Calculated properties

When AlSiCN in P3m1 (-2.4% uniaxial strain along [11-20]) is calculated with PET-OMAD-S (machine-learned potential), the energy relative to the unstrained cell is 7.457 meV/atom and the uniaxial stress, positive in tension is -9.477 GPa.
We ran DFT-HSE06 on B1 PbSe and found that its volume is 29.4 Å³ per atom. When it is measured, the volume is 28.67 Å³/atom (298 K, diffraction).
When SrPb2SnTe4 in P2/m (on the lattice of CaPb2SnTe4) is calculated with SevenNet-l3i5 (machine-learned potential) (remark: without LO-TO splitting), the highest zone-center phonon is 119 cm⁻¹.
We ran rVV10 on Bi1 Li1 O1 Se1 in No. 129 and found that its volume is 18.4 Å³ per atom.
We ran PET-MAD-S 1.6 (machine-learned potential) on RbScCdF6 in P312 and found that its volume is 18.8 Å³ per atom.
When Al5N2P3 in R3m is calculated with LAK, the calculated band gap is 0.65 eV.
We ran PET-MAD-S 1.6 (machine-learned potential) on In1 N1 Zn2 in No. 194 and found that its formation energy is 0.11 eV per atom.
When Al1 As1 In2 P2 in No. 119 ((001) in-plane biaxial strain of +0.8%) is calculated with DFT-r2SCAN, the lattice constant a is 4.146 Å, the lattice constant c is 17.33 Å, the density is 4.388 g/cm³, the mean distance to the nearest neighbour is 2.497 Å, the shortest distance from In to its first shell of neighbours is 2.561 Å and the longest distance from In to its first shell of neighbours is 2.610 Å.
When In2 Rh1 in No. 123 is calculated with N12-SX, the calculated band gap is 0.00 eV.
We ran DFT (LDA) on Al1 Si2 Y2 in No. 71 and found that its volume is 19.3 Å³ per atom. Experimentally, it has a volume of 20.17 Å³/atom (diffraction).
When In4AsPSb2 in Cm is calculated with vdW-DF-cx, the energy of mixing from In2AsSb and In2PSb in the Cm structure is 1.478 meV/atom.
When H3 Pd1 Rb1 in No. 194 is calculated with MACE-MPA-0 (machine-learned potential), the lowest optical phonon at the zone centre (negative if imaginary) is 41.25 cm⁻¹.
We ran DFT-HSE06 on MnCo2Ge in Fm-3m (-3% biaxial strain in the (001) plane) (remark: without LO-TO splitting) and found that its highest zone-center phonon is 293 cm⁻¹.
When Ag3 K3 P2 in No. 166 is calculated with DFT-HSE06, the calculated smallest direct gap is 1.813 eV and the hole mass (harmonic mean over directions) is 0.643 m_e.
When Ru1 W2 in No. 65 is calculated with DFT-r2SCAN, the density is 17.00 g/cm³, the mean distance to the nearest neighbour is 2.656 Å, the lattice constant a is 4.411 Å, the lattice constant b is 13.51 Å, the lattice constant c is 3.074 Å and the mean distance from the Ru site to its 8 nearest neighbours is 2.741 Å.
We ran DFT-r2SCAN on Mg2NbPb in C2/m and found that its lattice constant a is 6.093 Å, its lattice constant b is 6.099 Å, its lattice constant c is 4.384 Å, its density is 7.108 g/cm³, its mean distance to the nearest neighbour is 3.047 Å and its mean distance from Nb to its 12 nearest neighbours is 3.065 Å.
We ran HISS+SOC on Mo2 Re1 S1 Se5 in No. 8 ((001) in-plane biaxial strain of -0.8%) and found that its density of states within about 0.2 eV of the Fermi level is 0.376 states/eV per atom.
When Cd1 Ga1 In1 O4 in No. 160 is calculated with GW (G0W0 from r2SCAN), the calculated band gap is 2.02 eV.
When Sn1 Ti2 in No. 139 (+3.6% shear, axes [001] and [100]) is calculated with PBEsol+DMFT, the largest lasting moment of a d shell in the paramagnet is 0.198 μB, the largest instantaneous moment of a d shell is 1.683 μB and the mass enhancement of the quasiparticles is 1.229.
When B4 Cr1 in No. 71 (+1.6% [100] uniaxial strain) is calculated with DFT-HSE06, the volume is 7.3 Å³ per atom. In experiments on unstrained B4 Cr1 (Immm), the volume is 7.45 Å³/atom (diffraction).
When Br1 I2 Li2 Na1 in No. 139 is calculated with r2SCAN+D3(BJ), the mean electronic relative permittivity is 3.410, the long-wavelength refractive index (mean over directions) is 1.847 and the birefringence (extraordinary less ordinary index) is -0.022.
When Cd2 Sc1 in No. 191 is calculated with BEEF-vdW, the volume is 22.7 Å³ per atom.
When Al1 In1 S1 Se2 in No. 9 is calculated with r2SCAN+D3(BJ), the highest zone-centre vibration of the computed cell is 497.4 cm⁻¹.
When Mg1 O6 V2 in No. 12 is calculated with PBE0-1/3 (remark: doubtful: a label or description may not fit the structure that was computed), the calculated smallest direct gap is 5.923 eV.